Computed values

Formula	Space group	observed	Functional	Volume [Å³/atom]
tetragonal RuDyAsO	P4/nmm	volume = 16.20 Å³/atom (295 K, diffraction)	DFT-PBEsol	15.9
tetragonal Ag2YBa	P4/mmm	-	DFT-r2SCAN	28.2